Zr5Al3 (I4/mcm): calculated and measured properties

Lattice constant c: calculated: r2SCAN meta-GGA 5.389 Å | measured: 5.396 Å
Formation energy: calculated: MACE-MPA-0 (machine-learned potential) -0.385 eV/atom; r2SCAN meta-GGA -0.428 eV/atom; GAM -0.391 eV/atom; DFT (PBEsol) -0.376 eV/atom; PET-OMat-S (machine-learned potential) -0.371 eV/atom; DFT (PBE) -0.376 eV/atom | measured: -384 kJ/mol, or -0.4975 eV/atom (formation enthalpy, Knudsen effusion)
Lattice constant a: calculated: r2SCAN meta-GGA 11.06 Å | measured: 11.049 Å (W5Si3 type)